| Compound | Space group | Case | Method | Remark | Result | experiment |
|---|---|---|---|---|---|---|
| alpha-tin | - | +3% biaxial strain in the (001) plane | GFN1-xTB (tight binding) | without LO-TO splitting | highest phonon wavenumber at q = 0 (without LO–TO splitting) 211 cm⁻¹ | Sn (alpha-Sn, diamond structure, Fd-3m): highest zone-centre phonon = 197 cm⁻¹ (film, Raman spectroscopy) |
| PdNiSi4 (palladium nickel silicide) | #123 | - | DFT (PBE) | - | formation enthalpy -0.26 eV per atom | - |
| zinc-blende boron phosphide | - | at 20 GPa | DFT (PBE) | without LO-TO splitting | highest phonon wavenumber at q = 0 (without LO–TO splitting) 885 cm⁻¹ | BP (zinc blende, F-43m) at ambient pressure: highest zone-centre phonon = 794 cm⁻¹ (300 K, Raman scattering) |
| CaF2 | Fm-3m | +1.5% uniaxial strain along [001] | DFT (PBEsol) | - | mean atomic volume 13.4 Å^3/atom | unstrained CaF2 (Fm-3m): volume = 13.59 Å³/atom (diffraction) |
| Hf2TiC3 | P-3m1 | - | DFT (r2SCAN) | - | average DOS within approximately ±0.2 eV of the Fermi level 0.126 states/eV per atom; Hill shear modulus 189.2 GPa; E_Hill 452.2 GPa; C11 498.1 GPa; C12 119.4 GPa; C13 124.3 GPa | - |
| intermetallic LaAgPb2 | #129 | - | DFT (PBEsol) | - | B0 59 GPa | - |
| cubic niobium carbide | - | - | DFT (PBEsol) | - | average DOS within approximately ±0.2 eV of the Fermi level 0.362 states/eV per atom; mean Fermi velocity ⟨vF⟩ 8.192 10⁵ m/s; directionally averaged bare plasma frequency 7.587 eV; direction-averaged resistivity scaling figure of merit (ρ0λ) 7.063 10⁻¹⁶ Ω m² | - |
| half-Heusler LiInGe | F-43m | - | DFT (PBEsol) | - | theoretical density 5.190 g/cm³; ⟨dNN⟩ 2.723 Å; lattice parameter a 6.289 Å; ⟨dNN⟩ (Ge site, 8-fold coordination) 2.723 Å | a = 6.304 Å (MgAgAs type) |
| Nb2VCN2 | I4mm | - | DFT (PBEsol) | - | formation enthalpy -0.94 eV per atom | - |
| ordered Ga0.5Al0.5N | #123 | - | PET-OMat-S (machine-learned potential) | - | mean atomic volume 9.1 Å^3/atom | - |
| HfTi2N3 | I4/mmm | - | DFT (PBEsol) | - | B0 282 GPa | - |
| intermetallic TiWCuNi | #216 | - | DFT (PBEsol) | - | theoretical density 10.99 g/cm³; ⟨dNN⟩ 2.590 Å; lattice parameter a 5.980 Å; ⟨dNN⟩ (Cu site, 8-fold coordination) 2.590 Å | - |